We ran PBEsol on InSc2 (No. 194) and found that its computed bandgap is 0.00 eV.
We ran r2SCAN+rVV10 on Zn2SSe (P-4m2) (-1% biaxial strain in the (001) plane) and found that its V/N is 20.7 Å3/atom.
We ran r²SCAN on CuMo (No. 123) and found that its density of states N(E) averaged over approximately E_F ± 0.2 eV is 0.676 states/eV per atom, its average electron speed at the Fermi level is 5.908 10⁵ m/s, its orientationally averaged unscreened plasma frequency is 7.631 eV, its ab-plane unscreened plasma frequency is 8.734 eV, its intraband plasma energy for polarisation parallel to the c axis is 4.703 eV and its ρ_0λ averaged over transport directions is 6.084 10⁻¹⁶ Ω m².
When Zn2CaP2 (No. 164) is calculated with PBE, the m_h* (harmonic average over directions) is 0.224 m_e.
We ran PBEsol on Mg3P2 (No. 164) and found that its lowest q = 0 optical phonon frequency ν_opt (minus sign if imaginary) is 162.2 cm-1, its orientationally averaged electronic relative permittivity ε_r,∞ is 9.302, its Tr(κ_L)/3 at 300 K is 3.026 W/mK, its lattice thermal conductivity κ_⊥ (normal to c) at 300 K is 2.855 W/mK, its κ_ph ∥ c at 300 K is 3.368 W/mK and its isotopically pure lattice thermal conductivity κ_pure at 300 K, averaged over x, y and z is 3.053 W/mK.
We ran r²SCAN on A15 Mo3Si (No. 223) (in the unit cell of Mo3Ge) and found that its density of states N(E) averaged over approximately E_F ± 0.2 eV is 0.485 states/eV per atom.
When B2 LuZn (Pm-3m) is calculated with SCAN, the V/N is 20.2 Å3/atom. Measurements on it find a volume of 21.27 Å³/atom (diffraction).
When GaSrGeH (No. 156) (+1% biaxial strain parallel to (0001)) is calculated with PBE0@PBE (remark: doubtful: the step to a band edge, which was taken from another method's bands, may not hold here), the computed bandgap is 1.53 eV.
When NaO3Br (R3m) is calculated with PBE, the m_h* (harmonic average over directions) is 1.021 m_e.
When InLiSe2 (No. 166) is calculated with PBEsol, the computed bandgap is 0.78 eV. Experimentally, InLiSe2 (Pna21) has a band gap of 2.83 eV (300 K, UV-vis-NIR transmission).
When FeSb (P63/mmc) is calculated with LAK (remark: not the ground state), the computed bandgap is 0.00 eV.
We ran HSE06@PBE on wurtzite AlN (P63mc) and found that its computed bandgap is 5.54 eV. Measurements on it find a band gap of 6.28 eV (wurtzite, 300 K).
When bcc K (-1.6% biaxial strain parallel to (110)) is calculated with PBEsol, the EPC constant λ is 0.117 and the electron mean free path at 300 K is 40.84 nm. As measured, unstrained K (Im-3m) has an electron–phonon coupling constant of 0.11 (point-contact (transport-like) lambda, free-electron model, point-contact spectroscopy).
We ran LDA on NiB (Cmcm) (at 12 GPa) and found that its density of states N(E) averaged over approximately E_F ± 0.2 eV is 0.260 states/eV per atom and its average electron speed at the Fermi level is 5.086 10⁵ m/s.
We ran WC on LaB6 (No. 221) (-1.6% biaxial strain parallel to (001)) and found that its computed bandgap is 0.00 eV.
We ran SevenNet-l3i5 (machine-learned potential) on InNaF2 (No. 166) (remark: without LO-TO splitting) and found that its highest-frequency Γ mode without LO–TO splitting is 408 cm-1.
When B2NP (No. 122) is calculated with PBEsol, the electron effective mass is 0.33 m_e.
When AlB2-type NbB2 (under 2 GPa pressure) is calculated with r²SCAN, the density of states N(E) averaged over approximately E_F ± 0.2 eV is 0.333 states/eV per atom, the average electron speed at the Fermi level is 8.494 10⁵ m/s, the orientationally averaged unscreened plasma frequency is 8.669 eV, the ab-plane unscreened plasma frequency is 8.526 eV, the intraband plasma energy for polarisation parallel to the c axis is 8.949 eV and the ρ_0λ averaged over transport directions is 6.013 10⁻¹⁶ Ω m².
When ScB2 (No. 191) (in the unit cell of YB2) is calculated with PET-OMAD-S (machine-learned potential), the B_0 is 88 GPa. Experimentally, ScB2 (P6/mmm) has a bulk modulus of 196 GPa (powder, high-pressure X-ray diffraction).
When VGeSi (I4mm) is calculated with PBEsol (remark: without LO-TO splitting), the highest-frequency Γ mode without LO–TO splitting is 335 cm-1.
We ran PBEsol+D3(BJ) on bcc Rb and found that its V/N is 78.8 Å3/atom. When it is measured, the volume is 88.23 Å³/atom (77 K, diffraction).
When SnGe (F-43m) is calculated with PBEsol, the V/N is 28.5 Å3/atom.
We ran PBEsol on La2O2Se (No. 164) (uniaxial strain ε = +2.25% along [0001]) and found that its lowest q = 0 optical phonon frequency ν_opt (minus sign if imaginary) is 101.4 cm-1, its Tr(κ_L)/3 at 300 K is 9.657 W/mK, its lattice thermal conductivity κ_⊥ (normal to c) at 300 K is 10.67 W/mK, its κ_ph ∥ c at 300 K is 7.635 W/mK and its isotopically pure lattice thermal conductivity κ_pure at 300 K, averaged over x, y and z is 9.891 W/mK.
We ran PET-OMAD-S (machine-learned potential) on Li2O (Fm-3m) (+1% biaxial strain in the (001) plane) and found that its strain-induced change in total energy is 1.077 meV atom⁻¹ and its average in-plane normal stress (+ tensile, − compressive) is 2.105 GPa.